Simulation summary

rhombohedral Li4TaBiNb2O12 (R3, #146), under uniaxial strain of -3% in the [0001] direction
functional: SevenNet-l3i5 (machine-learned potential)
V/N: 11.1 Å^3/atom

Ta6C5 (C2/m)
functional: PET-OMat-S (machine-learned potential)
V/N: 12.1 Å^3/atom

CdAuSb (P4/nmm), at 2 GPa
functional: CHGNet 0.3.0 (machine-learned potential)
V/N: 25.3 Å^3/atom

cubic Fe3NiSi (P2_13, #198), biaxial ε_∥ = +2.4%, (001) plane
functional: SevenNet-l3i5 (machine-learned potential)
V/N: 11.6 Å^3/atom

AlCu (Pm-3m)
functional: optB88-vdW
V/N: 13.4 Å^3/atom
experiment: AlCu (C2/m): volume = 14.03 Å³/atom (diffraction)

bcc In
functional: RPBE
V/N: 28.4 Å^3/atom
experiment: In (I4/mmm): volume = 26.02 Å³/atom (diffraction)

Ni2V3SbO8 (C2)
functional: PBE+U
V/N: 12.0 Å^3/atom

tetragonal Mn6ZnGeC2 (P4/mmm, #123), under uniaxial strain of +0.5% in the [001] direction
functional: DFT (LDA)
V/N: 10.4 Å^3/atom

Ga4Te2SeS (Pm)
functional: PBE+D3(BJ)
V/N: 26.5 Å^3/atom

orthorhombic NbMnIrNi (Pmm2, #25), under uniaxial strain of -1% in the [100] direction
functional: MACE-MPA-0 (machine-learned potential)
V/N: 14.2 Å^3/atom

Co3Pd5Ni2 (P3m1), at 2.5 GPa
functional: DFT-PBE
V/N: 13.2 Å^3/atom

rutile GeO2 (P42/mnm), +0.5% biaxial strain in the (001) plane
functional: DFT (r2SCAN)
V/N: 9.5 Å^3/atom
experiment: unstrained GeO2 (P42/mnm): volume = 9.26 Å³/atom (diffraction)